DFT results

When monoclinic BaC<sub>2</sub>O<sub>4</sub>·H<sub>2</sub>O [C2/m, #12] is calculated with HSE06, the formation energy is -1.64 eV per atom.
When a N interstitial defect (N<sub>i</sub>) in trigonal Ca<sub>2</sub>GdO<sub>3</sub> [P-3m1, #164] is calculated with r2SCAN, the change of the cell's net moment with one N atom added is 0.25 μB.
We ran HSE06 on rhombohedral Sb<sub>8</sub>Te<sub>3</sub> [R-3m, #166] and found that its computed band gap is 0.00 eV.
We ran r²SCAN+rVV10 on tetragonal NaBa<sub>8</sub>Ag<sub>7</sub>Te<sub>8</sub>F<sub>8</sub> [I-4m2, #119] and found that its density is 6.38 g/cm³, its energy above competing phases is 4 meV/atom and its cohesive energy is 4.36 eV/atom.
When the orthorhombic LaNi<sub>2</sub>In(001) surface [Pmma, #51] is calculated with RPBE, the adsorption energy of H by RPBE is -0.17 eV, the adsorption energy of OH by RPBE is -1.06 eV and the adsorption energy of H less that of OH by RPBE is 0.89 eV.
We ran an estimate of Ce³⁺'s light (r²SCAN+U ΔSCF and a learned potential's force constants, scaled to measurement) on monoclinic Sr<sub>3</sub>Al<sub>2</sub>As<sub>4</sub> [C2/c, #15] and found that its estimated energy of Ce³⁺'s 5d-4f emission is 1.94 eV.
We ran r²SCAN+rVV10 on orthorhombic cobalt antimony sulfide [Pca2<sub>1</sub>, #29] (spin-unpolarized) and found that its formation energy is -0.38 eV per atom.
We ran r²SCAN+U on a neutral O monovacancy (VO) in monoclinic CaLaCoNbO<sub>6</sub> [Pc, #7] (O-rich) and found that its formation energy is 6.37 eV.
When tetragonal MgCd<sub>4</sub>Te<sub>5</sub> [I-4m2, #119] is calculated with DD-RSH-CAM with spin-orbit coupling, the computed band gap is 2.02 eV.
When orthorhombic BiCuTe<sub>2</sub> [Pnma, #62] is calculated with r²SCAN+rVV10, the density is 7.38 g/cm³, the energy above competing phases is 50 meV/atom and the cohesive energy is 3.06 eV/atom.
We ran LDA on tetragonal V<sub>3</sub>B<sub>2</sub> [P4/mbm, #127] and found that its shear modulus is 219 GPa and its Young's modulus is 525 GPa.
We ran r²SCAN+U on a neutral O monovacancy (v<sub>O</sub>) in triclinic Li<sub>4</sub>V<sub>5</sub>O<sub>10</sub> [P1, #1] and found that its change of the net moment by a vacancy is 2 μB.